Computed values

According to DFT-LDA, Al2In3Y3N8 (space group Cm, no. 8) has an average distance between Al and its 6 nearest neighbours of 2.164 Å.
At the DFT (PBEsol) level, the (100) surface of MoAs2 (space group C2/m) (11.8 Å film) shows a specific surface energy of 1.34 J/m².
At the rev-vdW-DF2 level, a two-dimensional (2D) nanosheet of tungstenite (tungsten disulphide) (space group P63/mmc, no. 194) (2L) shows a cleavage energy of 0.38 J/m².
At the revTPSS level, MnBaGe (space group P4/nmm, no. 129) shows an average DOS within approximately ±0.4 eV of the Fermi level of 0.797 states/eV per atom, a degree of spin polarisation around E_F of -30.52 % and a largest atomic spin magnetic moment of 2.368 μB. Measurements on MnBaGe (P4/nmm) find an ordered moment of 3.7 μB (powder, for Mn, neutron diffraction).
At the HSE06@PBE level, SnPtS2Se2 (space group Pm) shows a calculated minimum direct band gap of 1.037 eV.
According to PBE+D3(BJ), a two-dimensional (2D) nanosheet of HfSTe (space group P3m1, no. 156) (3L) has a cleavage energy of 0.45 J/m².
According to DFT (PBEsol), Zn substituting for Si in TiGeSi (space group Fdd2) (1 in 12) has a lattice constant a of 4.880 Å, a unit-cell parameter b of 8.649 Å, a length of lattice vector c of 8.365 Å, a ⟨d⟩ from the doped site to its 10 NNs of 2.722 Å and a change in average atomic volume of 0.592 %.
At the DFT (PBE) level, the (100) surface of Hf2Zr2AuCu (space group C2/m) (5.6 Å film) shows an average DOS within approximately ±0.2 eV of the Fermi level of 1.929 states/eV per atom.
According to rigid-ion Morse (force field), ordered Sn0.5Si0.5O2 (space group Cmmm, no. 65) has a volume per atom of 10.1 A^3/atom.
At the HSEsol level, ScLa2AlO6 (space group R-3) shows a calculated electronic band gap of 6.16 eV.
At the PBE+D3 level, the (11-20) face of zinc germanium dinitride (ZnGeN2) (space group R3m, no. 160) (thickness t = 9.5 Å) shows an electron affinity χ of 4.82 eV.
At the PET-OMat-S+D3(BJ) (machine-learned potential) level, neutral Cr_Si in a sheet of chromium silicon tritelluride (CrSiTe3) (30-atom simulation cell, with respect to the elemental phases) shows a ΔE_f of 1.27 eV.
At the HSE06@PBE level, the (001) surface of rock-salt NaCl (space group Fm-3m) (14.0 Å film) shows a calculated minimum direct band gap of 6.379 eV. In the lab, bulk NaCl (Fm-3m) shows a band gap of 8.75 eV (at an uncertain temperature).
According to DFT (PBEsol), neutral V_S (site 3 of 4) in W3TaS4Se4 (space group P3m1, no. 156) (36-atom simulation cell, with respect to the elemental phases) (remark: doubtful: it includes the strain energy of another functional's geometry) has a ΔE_f of 3.79 eV.
At the DFT-LDA level, the (001) face of gallium(III) antimonide (GaSb) (space group Pa-3, no. 205) (thickness t = 7.5 Å) shows an electron affinity χ of 4.12 eV. Experiment gives GaSb (cubic, F-43m) an electron affinity of 4.06 eV (300 K).
According to rev-vdW-DF2, a two-dimensional (2D) nanosheet of SnHfS2Se2 (space group Pm, no. 6) (1L) has a ΔH_f of -0.85 eV per atom.
At the HSE06@PBE level, the (010) surface of Ga3Al2As5 (space group Cm) (4.0 Å film) shows an electron affinity χ of 3.42 eV.
According to DFT (PBE), neutral V_N (next to 2 Sc and 4 Ti) in Ti3ScN4 (space group Pm-3m, no. 221) (32-atom simulation cell, with respect to the elemental phases) has a ΔE_f of 2.87 eV.
At the DFT-LDA level, a two-dimensional (2D) nanosheet of alpha-stannous oxide (space group P4/nmm, no. 129) (1L) shows a cleavage energy of 0.50 J/m².
At the PET-MAD-S 1.6 (machine-learned potential) level, a Pb2W(0001) slab (space group P6222, no. 180) (thickness t = 7.6 Å) shows a specific surface energy of 0.56 J/m².
According to DFT (PBEsol), the (100) surface of FeCoAs2 (space group Pmn21) (5.1 Å film) (remark: doubtful) has an average distance from each atom to its closest neighbor of 2.251 Å, a slab thickness d between the centres of the outermost atoms of 3.560 Å and a minimum interatomic distance of 2.226 Å.
According to DFT (PBEsol), an Al2Sn(0001) slab (space group P6222, no. 180) (thickness t = 13.0 Å) has a calculated electronic band gap of 0.00 eV.
According to DFT (PBEsol), the (001) surface of GeTe (space group Pnma) (6.4 Å film) has a valence band maximum below the vacuum level of 4.87 eV.
At the DFT (PBE) level, O_N (next to 6 Ti) in NbTi2N3 (space group P-3m1, no. 164) (1/12 substitution) shows a lattice constant a of 3.042 Å, a length of lattice vector c of 7.519 Å, a ⟨d⟩ from the doped site to its 6 NNs of 2.229 Å and a change in average atomic volume of 0.410 %.